mercury magnesium cadmium telluride (HgMg$_{2}$CdTe$_{4}$) (Cm, No. 8) / DFT-PBEsol / hole mass (harmonic mean over directions): 0.157 m_e / energy of mixing from HgCd3Te4 and HgMg3Te4 in the R3m structure: 1.713 meV/atom
Ru-Ga compound RuGa$_{2}$ (Fddd, No. 70) / MACE-MPA-0 (machine-learned potential) / formation energy: -0.4 eV per atom; vs experimental value: formation enthalpy -0.425 eV per atom (give or take 0.017, by direct synthesis calorimetry)
Pt-Ni-Ag-Cu compound Pt$_{2}$NiAgCu$_{8}$ (P2/m, No. 10), neutral vacancy on the copper sublattice (site 3 of 5), 24-atom simulation cell, with respect to the elemental phases / DFT-PBEsol / formation energy: 1.6 eV
Ba-Sr-Ga-Al compound Ba$_{4}$SrGaAl$_{5}$ (P-6m2, No. 187), neutral vacancy on the barium sublattice (14-fold site), 33 atoms/cell / hybrid DFT (HSE06) / density of states within about 0.4 eV of the Fermi level: 0.612 states/eV per atom
tetragonal barium tungsten oxide, manganese-for-tungsten substitution, 1/4 substitution / BEEF-vdW / net spin moment of the cell: 1 μB / largest spin moment on one atom: 0.789 μB
Ir4Ni5 (I4/mmm), (110) surface, 22.0 Å film / hybrid DFT (HSE06) / density of states within about 0.2 eV of the Fermi level: 0.920 states/eV per atom
Nb-W-Mo compound NbW$_{3}$Mo$_{2}$ (P4/mmm, No. 123) / SG4 / density of states within about 0.2 eV of the Fermi level: 0.471 states/eV per atom
kesterite CZGeS, tin-for-zinc substitution, 1/5 substitution / MACE-MPA-0 (machine-learned potential) / substitution energy: 1.8 eV
hafnium niobium silicide (HfNb$_{2}$Si$_{2}$) (P4/mbm, No. 127), (100) slab, 10.2 Å thick layer / DFT (r2SCAN) / mean distance to the nearest neighbour: 2.558 Å / distance between the film's outermost nuclei: 8.770 Å / shortest distance between two atoms: 2.424 Å
HgZn$_{5}$Se$_{3}$Te$_{3}$ (Cm, No. 8), neutral vacancy on the selenium sublattice (next to 2 Hg and 2 Zn), 36-atom simulation cell, with respect to the elemental phases / hybrid DFT (HSE06) (remark: doubtful: it includes the strain energy of another functional's geometry) / formation energy: 2.0 eV
GaAl4BP6 (P1) / DFT-PBEsol / calculated widest gap near the Fermi level: 0.947 eV / calculated gap between filled and empty levels: 0.947 eV
Mg-In-Sn compound Mg$_{12}$InSn$_{3}$ (P4/mmm, No. 123), neutral vacancy on the magnesium sublattice (site 5 of 5), 32 atoms/cell / DFT-PBEsol (remark: doubtful) / density of states within about 0.4 eV of the Fermi level: 0.369 states/eV per atom
Ti-Ir-Cu-Al compound TiIrCuAl (F-43m, No. 216), platinum-for-iridium substitution, 1/8 substitution / DFT (r2SCAN) / density of states within about 0.4 eV of the Fermi level: 0.598 states/eV per atom
hafnium(IV) sulfide (R-3m, No. 166), two-dimensional structure, 4-layer slab / r2SCAN+D3(BJ) / electron effective mass: 0.45 electron masses
M'-YTaO4 (P2/c), Na substituting for Y, 1 in 4 / r2SCAN+rVV10 / substitution energy: 10.3 eV
Ba$_{3}$SiO (Imma, No. 74), phosphorus-for-oxygen substitution, 1/6 substitution / OFR2 (remark: doubtful: it includes the strain energy of another functional's geometry) / substitution energy: 4.4 eV
dimanganese boride (I4/mcm, No. 140), molybdenum-for-manganese substitution, 1/16 substitution / SevenNet-l3i5 (machine-learned potential) / substitution energy: 0.8 eV
vanadium(IV) oxyfluoride (Cc, No. 9) / DFT-PBEsol / largest spin moment on one atom: 0.772 μB
manganese iron sulfide (MnFeS$_{3}$) (P2$_{1}$/m, No. 11), (010) slab, 9.7 Å thick layer / PBEsol+DMFT / largest lasting moment of a d shell in the paramagnet: 2.117 μB / largest instantaneous moment of a d shell: 2.677 μB
zirconium palladium platinum silicide (Zr$_{2}$PdPt$_{3}$Si$_{4}$) (C222, No. 21) / DFT (r2SCAN) / density: 10.24 g/cm³ / mean distance to the nearest neighbour: 2.481 Å / lattice constant a: 5.632 Å / lattice constant b: 10.12 Å / lattice constant c: 5.611 Å / mean distance from Pt to its 4 nearest neighbours: 2.433 Å
cobalt nickel silicide (CoNiSi$_{4}$) (Pmmn, No. 59), palladium-for-cobalt substitution, 1/4 substitution / TPSS (remark: doubtful: it includes the strain energy of another functional's geometry) / substitution energy: 1.2 eV
strontium borophosphate (P3$_{1}$, No. 144), antimony-for-phosphorus substitution, 1/9 substitution / hybrid DFT (HSE06) (remark: doubtful: the cell isn't fully relaxed) / calculated widest gap near the Fermi level: 5.363 eV / calculated gap between filled and empty levels: 5.363 eV
ScSeS (P-1), (010) surface, 9.6 Å film / HISS / ionization energy: 6.6 eV
Ru-Rh compound RuRh$_{3}$, (100) surface slab, approximately 8 Å thick, with Co on the outermost Ru sites / DFT-PBEsol / work function: 5.1 eV
Cr-Fe-Al compound CrFe$_{2}$Al (P4/mmm, No. 123), (110) slab, 3.9 Å thick layer / DFT-PBEsol (remark: doubtful) / density of states within about 0.2 eV of the Fermi level: 1.033 states/eV per atom / spin polarisation near the Fermi level: -31.26 % / largest spin moment on one atom: 1.445 μB
Sc5Ru4Pt (P4/mmm), (101) surface, 12.5 Å film / HSEsol / density of states within about 0.2 eV of the Fermi level: 0.458 states/eV per atom
HfVSe$_{3}$Te (Cm, No. 8), two-dimensional structure, 1 monolayer / rVV10 / density of states within about 0.2 eV of the Fermi level: 0.509 states/eV per atom / spin polarisation near the Fermi level: 72.57 % / largest spin moment on one atom: 1.382 μB
Sc-Cu-Ag-Al compound ScCuAgAl$_{3}$ (P6$_{3}$/mmc, No. 194) / OFR2 / calculated band gap: 0.0 eV
zirconium rhodium arsenide (ZrRhAs) (F-43m, No. 216), (110) slab, 4.3 Å thick layer / hybrid DFT (HSE06) / calculated band gap: 0.9 eV
K5AuCl4 (C2/m), (010) surface, 4.4 Å film / DFT (r2SCAN) / ionization energy: 5.2 eV
lanthanum tantalum iridium silicide (La$_{2}$TaIr$_{3}$Si$_{4}$) (P-4m2, No. 115), tungsten-for-tantalum substitution, 1/4 substitution / MS1 / density of states within about 0.4 eV of the Fermi level: 0.594 states/eV per atom
Zr-Bi compound ZrBi (P4/nmm, No. 129), (001) slab, 12.6 Å thick layer / DFT (r2SCAN) / mean distance to the nearest neighbour: 3.027 Å / distance between the film's outermost nuclei: 10.56 Å / shortest distance between two atoms: 3.022 Å